BiGaTeO6 in P312 | r²SCAN+D3(BJ) | theoretical smallest direct gap: 3.011 eV [measured: band gap = 3.49 eV (298 K, UV-vis diffuse reflectance)]
InAl3P3As in No. 25 | r²SCAN0 | theoretical smallest direct gap: 3.116 eV
CdGaSbSe in No. 160, in the CdGaSbS lattice | HSE06 | theoretical smallest direct gap: 1.320 eV
Ba2PtH4 in No. 139, in the Sr2PtH4 lattice | PBEsol | theoretical smallest direct gap: 1.835 eV
ZnSc2HfO6 in No. 148 | PBEsol | theoretical smallest direct gap: 4.366 eV
ScAgTiS4 in Imma | TASK | theoretical smallest direct gap: 0.306 eV
CuAu-I Ga0.5Al0.5As, under 8 GPa | PBEsol | theoretical smallest direct gap: 1.241 eV
GaAlS2Se in No. 8, +1.2% strain applied along the [010] axis | GW (G0W0 from HSE06) | theoretical smallest direct gap: 3.672 eV
ordered Cs0.5Rb1.5Te in No. 115 | WC | theoretical smallest direct gap: 1.957 eV
MgTl2SiTe4 in I-42m | SCAN+rVV10 | theoretical smallest direct gap: 0.814 eV
HfGe3O8 in P2/m | HSE06 | theoretical smallest direct gap: 3.441 eV
Be4SeO7 in No. 216, in the Be4TeO7 lattice | HSE06 | theoretical smallest direct gap: 1.506 eV
Pb4SSe2Te in No. 160, +3% (11-20) biaxial strain | optB86b-vdW | theoretical smallest direct gap: 0.780 eV
ordered Hg0.25Mg0.75S in No. 160 | LDA | theoretical smallest direct gap: 1.103 eV
CdBi2Te2Se2 in No. 5, in the CdIn2Te2Se2 lattice | HSE12 | theoretical smallest direct gap: 1.402 eV
zircon LuVO4, -1% strain applied along the [110] axis | DD-RSH-CAM+SOC | theoretical smallest direct gap: 6.072 eV [measured: unstrained LuVO4 (I41/amd): band gap = 3.87 eV (luminescence excitation spectra)]